Computed values

trigonal ordered AlP0.5As0.5 (space group P3m1), +3.6% shear strain between [1-100] and [0001] / DFT-PBEsol (remark: doubtful) / electron effective mass m*: 0.32 m0
tetragonal BSb (boron antimonide) (space group I4/mmm) / PET-OMat-S (machine-learned potential) / average volume per atom: 15.6 Å^3/atom
monoclinic SiO2 (silica) (space group C2/c), -4.5% uniaxial strain along [010], other dimensions held / DFT-PBEsol / mean nearest-neighbor separation: 1.617 Å / shortest bond length from O to its first coordination sphere: 1.614 Å / first-shell O bond distance (max.): 1.625 Å
monoclinic PtNi4CuAl6 (space group Pm), +0.5% uniaxial strain along [010] / DFT-PBEsol / first-shell Ni bond distance (max.): 2.935 Å / mean ε_trans: -0.202 %
CdZnS2 (space group P3m1) / DFT-PBEsol / calculated energy gap: 1.32 eV
In2GaAlO6 (space group P-6m2) / TPSS / harmonic mean of the directional hole effective masses: 1.849 m0
FeSb (space group P63/mmc) / DFT-PBEsol / average volume per atom: 16.7 Å^3/atom
rhombohedral LiBiZr2O6 (space group R3) / MACE-MPA-0 (machine-learned potential) / softest optical mode frequency at q = 0 (negative if unstable): 101.8 cm-1
Sc3Ga2N5 (space group I4/mmm), -2.4% biaxial strain in the (001) plane / DFT-PBE / unit-cell edge length a: 3.065 Å / unit cell dimension c: 22.59 Å / volumetric mass density: 5.388 g/cm³ / mean nearest-neighbor separation: 2.168 Å / shortest bond length from Sc to its first coordination sphere: 2.168 Å / first-shell Sc bond distance (max.): 2.334 Å
FeSi-type ruthenium monosilicide, +3% uniaxial strain along [111] / vdW-DF-cx / E_strain: 12.10 meV per atom / uniaxial normal stress (compression negative): 9.615 GPa
rock-salt TlCl (space group Fm-3m) / RPBE / calculated energy gap: 2.41 eV [lab value: TlCl (Pm-3m): band gap 3.2 eV (single crystal, luminescence excitation spectra)]
monoclinic V2CrO3F6 (space group Cc) / DFT-r2SCAN / magnetization M: 0.33 Bohr magnetons per atom
trigonal ordered SnS0.5Se1.5 (space group P-3m1), at 1 GPa / r2SCAN+D3(BJ) / unit-cell edge length a: 3.770 Å / unit cell dimension c: 23.98 Å / volumetric mass density: 5.698 g/cm³ / mean nearest-neighbor separation: 2.662 Å / shortest bond length from S to its first coordination sphere: 2.601 Å / first-shell S bond distance (max.): 2.601 Å
monoclinic ordered Mg0.5Zn0.5Cl2 (space group C2/m), -0.8% biaxial strain in the (100) plane / MACE-MPA-0+D3(BJ) (machine-learned potential) / average volume per atom: 21.3 Å^3/atom
MoSi2-type Au2Al (space group I4/mmm), -3% uniaxial strain along [001] / DFT-r2SCAN / density of states within about 0.2 eV of the Fermi energy: 0.245 states/eV per atom / ⟨v_F⟩: 11.74 10⁵ m/s / E_strain: 4.508 meV per atom / uniaxial normal stress (compression negative): -2.015 GPa
rhombohedral La2CoNi (space group R3m) / TPSS / calculated energy gap: 0.00 eV
rhombohedral InAlO3 (space group R-3c) / MACE-MPA-0 (machine-learned potential) / elastic stiffness coefficient c44: 77.74 GPa / Poisson's ratio ν_H in the Hill approximation: 0.370 / longitudinal wave speed c_L in a polycrystal: 6.277 km/s / transverse acoustic velocity v_T in polycrystalline form: 2.848 km/s / θ_D from the mean sound velocity: 439.9 K
LaIr2 (space group Fd-3m), +2.4% uniaxial strain along [110], other dimensions held / DFT-PBE / E_strain: 8.504 meV per atom / uniaxial normal stress (compression negative): 5.914 GPa
cubic FeSi (iron monosilicide) (space group F-43m) / MACE-MPA-0 (machine-learned potential) / energy relative to the P213 phase: 1171 meV per atom
monoclinic K2WO4 (potassium tungstate) (space group C2/m), -0.8% biaxial strain in the (001) plane / DFT-PBEsol / harmonic mean of the directional hole effective masses: 2.924 m0 / E_strain: 0.467 meV per atom / direction-averaged in-plane stress σ_ip (positive for tension): -0.527 GPa
V9CrFe2Ga4 (space group Pm) / DFT-PBE / magnetization M: 0.00 Bohr magnetons per atom
rhombohedral MnSnS3 (space group R3m) / rev-vdW-DF2 / density of states within about 0.2 eV of the Fermi energy: 0.410 states/eV per atom / degree of spin polarisation around E_F: -64.64 % / maximum site-projected spin moment: 2.843 μB
monoclinic B3N2Sb (space group C2/m) / rev-vdW-DF2 / average volume per atom: 11.4 Å^3/atom
hexagonal WN (tungsten mononitride) (space group P63/mmc), at 8 GPa / SevenNet-0 (machine-learned potential) / average volume per atom: 10.1 Å^3/atom [lab value: WN (P-6m2) at ambient pressure: volume 10.23 Å³/atom (diffraction)]